Computed values

Co4SiGe3 (R3), +2% biaxial strain in the (0001) plane, other dimensions held by MACE-MPA-0 (machine-learned potential) => strain energy 11.60 meV/atom, direction-averaged in-plane stress σ_ip (positive for tension) 7.248 GPa
ScInO3 (#161), ε_biax = +2% in the (0001) plane, all other strains zero by PET-OMAD-S (machine-learned potential) => strain energy 12.34 meV/atom, direction-averaged in-plane stress σ_ip (positive for tension) 7.845 GPa
ordered RbNaSe1.5S1.5 (#8) by PET-MAD-S 1.6 (machine-learned potential) => heat of formation -0.85 eV/atom
SbGaAlP3 (Imm2) by MACE-MPA-0 (machine-learned potential) => volume per atom 23.3 Å^3/atom
simple cubic Bi (#221) by PBEsol => DOS within ~0.2 eV of E_F 0.550 states/eV per atom, Fermi-surface average of v_F 16.98 10⁵ m/s, shear modulus (VRH average) 17.56 GPa, aggregate Young's modulus Y (VRH) 47.45 GPa, elastic stiffness coefficient c11 136.5 GPa, elastic stiffness coefficient c12 11.20 GPa; vs measured: Bi (R-3m): shear modulus 12.7 GPa (293 K), Young's modulus 32.5 GPa (polycrystal, 298 K)
Al2S3 (R-3c) by HSE06 => calculated energy band gap 3.37 eV; vs measured: Al2S3 (wurtzite): band gap 4.1 eV (298 K)
NaSr2CBr (P4mm), +1.5% uniaxial strain along [100], other dimensions held by PBE => ⟨d_NN⟩ 2.740 angstrom, shortest Br–X distance (X in the first shell) 3.217 angstrom, maximum distance from Br to its first-shell neighbors 3.242 angstrom
ordered Cd0.625Zn0.375Te (#8) by PBE => reciprocal of the direction-averaged inverse hole effective mass 0.156 m₀
CaFCl (P4/nmm), +1.5% biaxial strain in the (001) plane, other dimensions held by PBE (remark: doubtful) => reciprocal of the direction-averaged inverse hole effective mass 1.925 m₀
BN (P63/mmc) by GFN1-xTB (tight binding) (remark: without LO-TO splitting) => ω_max(Γ) 1255 cm^-1; vs measured: highest zone-centre phonon 1366 cm⁻¹ (hexagonal, AA' stacking, Raman spectroscopy)
FeRhNi2 (#25) by LDA => calculated energy band gap 0.00 eV
TiCo2Ga (#123), keeping the TiCo2Al lattice by PBEsol => DOS within ~0.2 eV of E_F 0.637 states/eV per atom, Fermi-surface average of v_F 2.773 10⁵ m/s, degree of spin polarisation around E_F 20.67 %, maximum local spin moment 0.392 Bohr magnetons
Ge3Si3N8 (P-6), -3% biaxial strain in the (0001) plane by PBE => reciprocal of the direction-averaged inverse hole effective mass 1.272 m₀, strain energy 29.40 meV/atom, direction-averaged in-plane stress σ_ip (positive for tension) -13.72 GPa
ordered Ge0.3125Si0.6875 (#6), -1% (001) biaxial strain by PBEsol => volume per atom 20.6 Å^3/atom
ordered Cd0.5Zn0.5S0.75Se0.25 (#156) by PBEsol => electron effective mass 0.12 m₀
wurtzite Si0.5Ge0.5, +1.2% axial strain in the [11-20] direction by r2SCAN => strain energy 1.517 meV/atom, uniaxial stress σ (positive in tension) 1.925 GPa
TiCoAl (#156) by EAM (force field) (remark: doubtful: it relaxed to a cell whose proportions differ from the given one's by over 8%) => shear modulus (VRH average) 42.87 GPa, aggregate Young's modulus Y (VRH) 112.8 GPa, elastic stiffness coefficient c11 177.4 GPa, elastic stiffness coefficient c12 77.41 GPa, elastic stiffness coefficient c13 58.26 GPa, elastic stiffness coefficient c33 176.6 GPa
YSc4N5 (#166) by PET-OMat-S (machine-learned potential) => volume per atom 12.2 Å^3/atom
h-ScN (P63/mmc) by PBE (remark: doubtful) => softest optical mode frequency at q = 0 (negative if unstable) 230.3 cm^-1, mean high-frequency relative permittivity 7.877, n_∞ (orientational average) 2.807; vs measured: ScN (Fm-3m): electronic permittivity 8.3 (film, spectroscopic ellipsometry), refractive index 2.46
CsCl-type TaRu by RPBE => calculated energy band gap 0.00 eV
ordered Si0.125Ge0.875 (#38) by PBE => a 4.056 angstrom, b-axis lattice constant 8.106 angstrom, unit-cell edge length c 11.43 angstrom, density ρ 4.740 g/cm³, ⟨d_NN⟩ 2.465 angstrom, shortest Ge–X distance (X in the first shell) 2.446 angstrom
HfWO5 (#51) by PBEsol => density ρ 8.402 g/cm³, ⟨d_NN⟩ 1.915 angstrom, a 7.364 angstrom, b-axis lattice constant 3.822 angstrom, unit-cell edge length c 6.211 angstrom, average Hf-site bond length (first coordination sphere) 2.124 angstrom
Ta3Mo5 (Pmmm) by PBEsol => DOS within ~0.2 eV of E_F 0.537 states/eV per atom
Ti4MoAl3 (#8), -1% (100) biaxial strain by r2SCAN => a 10.01 angstrom, b-axis lattice constant 9.098 angstrom, unit-cell edge length c 2.806 angstrom, density ρ 4.796 g/cm³, ⟨d_NN⟩ 2.706 angstrom, shortest Ti–X distance (X in the first shell) 2.698 angstrom
Cu2GaAlO4 (P-3m1) by PBEsol (remark: doubtful) => reciprocal of the direction-averaged inverse hole effective mass 3.944 m₀
ordered Cd0.5Zn0.5SnO2 (#44), 6 GPa by HSE06@PBE => calculated energy band gap 0.92 eV
ordered Sr0.5Ca0.5CoO2 (#139), ε_biax = +1.5% in the (110) plane, all other strains zero by MACE-MPA-0 (machine-learned potential) => strain energy 3.278 meV/atom, direction-averaged in-plane stress σ_ip (positive for tension) 2.532 GPa
ordered Ba0.5Sr0.5HfO3 (#225), ε_biax = +1% in the (111) plane, all other strains zero by PBE => strain energy 3.160 meV/atom, direction-averaged in-plane stress σ_ip (positive for tension) 3.609 GPa
HfSnS4, freestanding sheet by PBEsol => CBM depth below vacuum 6.26 eV
Bi2RuFeO6 (R3), +2% biaxial strain in the (0001) plane by r2SCAN => total magnetic moment per atom 0.49 μB/atom
CdSnSb2 (#160), -0.75% axial strain in the [1-100] direction by PBEsol => mean transverse normal strain 0.273 %
ordered In0.5Ga0.5S0.5Se0.5 (#187), -3% axial strain in the [1-100] direction by GW (G0W0 from PBEsol) => calculated direct gap E_g,dir 1.510 eV